Computed values

formula	symmetry	functional	result	experiment
Sc2PbC MAX phase	-	r²SCAN, for the best-conducting or the mean polarisation	interband onset energy (interband ε₂ = 1, best-conducting or average polarisation) 0.31 eV	-
lithium zirconium niobium nitride LiZrNbN3	Imm2	GGA-PBEsol	net spin moment 0.00 Bohr magnetons per atom	-
strontium palladium phosphide Sr6Pd3P5	Cm	r²SCAN	calculated energy band gap 0.00 eV	-
potassium palladium silver arsenide KPdAgAs2	Cmcm	HSE	calculated energy band gap 0.00 eV	-
HfGeTe	P4/nmm	r²SCAN+rVV10	volume per atom 21.2 Å³ per atom	volume = 21.22 Å³/atom (diffraction)
AcSeBr	P21/c	HSE	calculated energy band gap 3.80 eV	-
ordered Ga0.5Al0.5Cl2	I-42m	r²SCAN+D4	calculated density 2.34 g/cm3; E_hull (compound itself excluded from the hull) 21 meV atom⁻¹	-
zirconium aluminum carbide ZrAl4C4	P-3m1	r²SCAN	elastic shear modulus 131.6 GPa; modulus of elasticity in tension 319 GPa	-